Calculated properties

| Crystal | Space group | System | Functional | V/N [Å³ per atom] | lab value |
|---|---|---|---|---|---|
| rock-salt SrSe | #225 | under uniaxial strain of +0.75% in the [001] direction | PET-OMAD-S (machine-learned potential) | 29.9 | unstrained SrSe (Fm-3m): volume 30.23 Å³/atom (diffraction) |
| Ag | #225 | - | r²SCAN | 17.4 | volume 16.87 Å³/atom (diffraction) |